DFT results

In experiments on LiFePO4 (Pnma), a = 10.336, b = 6.006, c = 4.693 Å (293 K, diffraction, on the paper's own axes). When olivine LiFePO4 is calculated with r2SCANh, the lattice constant a is 10.269 Å, the lattice constant b is 5.982 Å and the lattice constant c is 4.667 Å.
In the lab, Mg2Cu (Fddd) shows a = 9.07 Å (oF48, on the paper's own axes). We ran r2SCANh on the Mg-Cu compound Mg2Cu in Fddd and found that its lattice constant a is 5.237 Å, its lattice constant b is 8.987 Å and its lattice constant c is 18.156 Å.
As measured, Be4B (P4/nmm) has a = 3.38, c = 7.06 Å (295 K). We ran HSE06+D3 on Be4B (beryllium boride) in P4/nmm and found that its lattice constant a is 3.286 Å and its lattice constant c is 6.892 Å.
Experimentally, NiWO4 (P2/c) has a = 4.599, b = 5.664, c = 4.91 Å (powder X-ray diffraction, on the paper's own axes). When NiWO4 in P2/c is calculated with PBE0, the lattice constant a is 4.611 Å, the lattice constant b is 5.673 Å, the lattice constant c is 4.901 Å and the cell angle β is 89.97 degrees.
When K2Cd(CN)4 (Fd-3m) is measured, a = 12.84 Å (spinel). We ran PBE0 on cyanospinel K2Cd(CN)4 and found that its lattice constant a is 12.972 Å.
We ran revPBE on Sb5O7I in P21/c (remark: it relaxed far from the starting structure) and found that its lattice constant a is 7.337 Å, its lattice constant b is 14.900 Å, its lattice constant c is 14.354 Å and its cell angle β is 122.74 degrees.
In the lab, Sb2S3 (Pnma) shows a = 11.305, b = 3.836, c = 11.223 Å (225 K, diffraction, on the paper's own axes). We ran OFR2 on stibnite Sb2S3 in Pnma and found that its lattice constant a is 11.539 Å, its lattice constant b is 3.828 Å and its lattice constant c is 11.121 Å.
In experiments on Ti2SnC (P63/mmc), a = 3.163, c = 13.679 Å (211 MAX phase). We ran MS2 on Ti2SnC MAX phase in P63/mmc and found that its lattice constant a is 3.162 Å and its lattice constant c is 13.732 Å.
As measured, InBr (Cmcm) has a = 4.46, b = 12.39, c = 4.73 Å (diffraction, on the paper's own axes). When InBr in Cmcm is calculated with r2SCAN, the lattice constant a is 4.572 Å, the lattice constant b is 12.427 Å and the lattice constant c is 4.578 Å.
Experimentally, Gd2O3 (Ia-3) has a = 10.79 Å. We ran rVV10 on Gd2O3 (gadolinium oxide) in Ia-3 and found that its lattice constant a is 10.888 Å.
When ZnSiP2 (I-42d) is measured, a = 5.4, c = 10.441 Å (chalcopyrite, 298 K). We ran r2SCAN0 on chalcopyrite-type ZnSiP2 and found that its lattice constant a is 5.380 Å and its lattice constant c is 10.426 Å.
When CsSbS2 (P21/c) is measured, a = 7.715, c = 7.059 Å (structure determination, on the paper's own axes). We ran revPBE+D3 on CsSbS2 in P21/c and found that its lattice constant a is 7.573 Å, its lattice constant b is 9.747 Å, its lattice constant c is 7.167 Å and its cell angle β is 102.72 degrees.